When the (110) CaC$_4$O$_4$ surface in I4$_1$/amd (7.3 Å thick) is calculated with rVV10, the CBM depth below vacuum is 3.63 eV.
We ran vdW-DF-cx on the (001) surface of ScAgSe2 in P212121 (19.6 Å film) (remark: doubtful: it includes the strain energy of another functional's geometry) and found that its specific surface energy is 0.68 J/m^2.
We ran r²SCAN+D3(BJ)-ATM on the (100) surface of KAgSe in P4/nmm (13.3 Å film) and found that its VBM depth below vacuum is 3.61 eV.
When the (100) surface of Mn4Co3Ni in I4/mmm (6.0 Å film) is calculated with HSE06 (remark: doubtful), the spin polarisation of the electronic states near the Fermi level is -16.12 %.
We ran r²SCAN on an Ir atom occupying a Co lattice site (site 1 of 2) in LaYCo$_2$ in C2 (1/14 substitution) and found that its substitution energy is -1.77 eV.
We ran HSE06 on the (11-20) BaSrBiAt surface in R3m (7.5 Å thick) and found that its theoretical VBM–CBM gap is 0.82 eV.
We ran r²SCAN on Ba$_2$SrGa in P4/mmm and found that its volume per atom is 47.2 Å³/atom.
We ran r²SCAN on the (100) RuNbO$_4$ surface in P-42$_1$m (4.8 Å thick) and found that its workfunction is 5.92 eV.
When CoGaGe in F-43m is calculated with PET-OMat-S (machine-learned potential), the longitudinal sound velocity v$_l$ (polycrystalline) is 4.694 km/s, the transverse acoustic velocity v$_T$ in polycrystalline form is 2.249 km/s and the Debye temperature (elastic) is 304.7 K.
When Sn substituting for Ga in Hf3Co3Ga in Cmcm (1 in 6) is calculated with r²SCAN+SOC (remark: doubtful: it includes the strain energy of another functional's geometry), the substitution energy is 0.82 eV.
We ran rVV10 on a two-dimensional (2D) nanosheet of PtInF$_6$ in C2/m (1L) and found that its formation enthalpy is -1.74 eV atom⁻¹.
When a neutral O vacancy (site 2 of 4) in Ba4Sc3O10 in I4/mmm (34-atom cell, from the pure elements) is calculated with HSE06 (remark: doubtful: it includes the strain energy of another functional's geometry), the defect formation enthalpy ΔH$_f$ is -1.80 eV.
We ran HSE06 on the (010) surface of TaNb2 in Cmmm (6.9 Å film) and found that its workfunction is 4.87 eV.
When the (100) IrCu$_3$ surface in P4/nmm (8.0 Å thick) is calculated with SG4 (remark: doubtful: it includes the strain energy of another functional's geometry), the specific surface energy is 2.32 J/m^2.
When Mg$_2$Zn$_4$Se$_4$STe in Cm is calculated with OFR2 (remark: doubtful: it includes the strain energy of another functional's geometry), the Mg$_2$Zn$_4$Se$_5$Te–Mg$_2$Zn$_4$S$_5$Te mixing energy (Cm endmembers as reference) is 3.702 meV atom⁻¹.
When the (100) SnSi$_3$ surface in Pmmn (hydrogen-terminated film, 10.1 Å thick) is calculated with HISS+SOC, the theoretical VBM–CBM gap is 1.98 eV.
We ran LDA on a neutral As-on-In antisite defect (site 3 of 6) in In$_6$GaNAs$_6$ in P1 (pure-element reservoirs, 42-atom supercell) (remark: doubtful: it includes the strain energy of another functional's geometry) and found that its defect formation enthalpy ΔH$_f$ is 1.58 eV.
When TiCu2Ga in Fm-3m is calculated with LDA, the theoretical VBM–CBM gap is 0.00 eV.
When thortveitite (Sc$_2$Si$_2$O$_7$) is calculated with PBEsol, the volume per atom is 11.5 Å³/atom. In the lab, Sc2Si2O7 (C2/m) shows a volume of 11.47 Å³/atom (diffraction).
We ran DD-r²SCANH on H substituting for O (site 1 of 4) in Mg2SiO4 in Cmc21 (1 in 24) and found that its theoretical largest energy gap near the Fermi level is 4.870 eV, its theoretical ε(lowest unoccupied) − ε(highest occupied) is 3.496 eV, its total magnetic moment per cell is 1 Bohr magnetons and its highest spin magnetic moment among all atomic sites is 0.137 Bohr magnetons. Experimentally, undoped Mg2SiO4 (forsterite, olivine, Pnma) has a band gap of 8.8 eV (approximate).
We ran r²SCAN on a N atom occupying an O lattice site in Cs$_2$IrOCl$_5$ in Cmcm (1/4 substitution) and found that its cell parameter a is 7.168 angstrom, its b lattice parameter is 16.67 angstrom, its cell parameter along the c axis is 8.675 angstrom, its average distance from the impurity site to its closest neighbour is 1.721 angstrom and its volumetric strain based on volume per atom is -0.036 %.
We ran AM05 on a neutral Sn vacancy in YAlSn2 in P4/mmm (32-atom cell, from the pure elements) (remark: doubtful: it includes the strain energy of another functional's geometry) and found that its defect formation enthalpy ΔH$_f$ is 1.13 eV.
When neutral interstitial Na in NaInSb in P1 (pure-element reservoirs, 36-atom supercell) is calculated with r²SCAN (remark: doubtful), the defect formation enthalpy ΔH$_f$ is -0.43 eV.
We ran PET-OMat-S+D3(BJ) (machine-learned potential) on a two-dimensional (2D) nanosheet of W$_2$Mo$_3$S$_4$Se$_6$ in Cm (1L) and found that its formation enthalpy is -0.68 eV atom⁻¹.
We ran HSE12s on a (101)-oriented slab of CaGe$_3$ (approx. thickness 13 Å, Sn instead of the outermost Ge) and found that its theoretical VBM–CBM gap is 0.00 eV.
We ran PBEsol on the (010) LiFeAl$_2$O$_6$ surface in C2/m (16.8 Å thick) (remark: not the ground state) and found that its highest spin magnetic moment among all atomic sites is 2.314 Bohr magnetons.
We ran HSE06 on SnTiO$_3$ in P2$_1$/m and found that its shortest interatomic distance d$_{min}$ is 1.760 angstrom.
We ran PBEsol on the (100) Ti$_8$Ta surface in I4/mmm (8.7 Å thick) and found that its workfunction is 3.35 eV.
We ran BEEF-vdW on Sc$_6$Zn$_5$Si in Cmmm and found that its density of states N(E) averaged over approximately E$_F$ ± 0.4 eV is 0.753 states/eV per atom.
We ran vdW-DF on Ca$_4$LaSe$_5$ in I4/mmm (remark: doubtful: it includes the strain energy of another functional's geometry) and found that its formation enthalpy is -2.16 eV atom⁻¹.
When the (110) half-Heusler LiZnAs surface in F-43m (8.3 Å thick) is calculated with HSE06, the CBM depth below vacuum is 2.74 eV.
We ran HSE06 on Rb2AgAuH6 in I4/mmm and found that its theoretical largest energy gap near the Fermi level is 2.864 eV and its theoretical ε(lowest unoccupied) − ε(highest occupied) is 2.864 eV.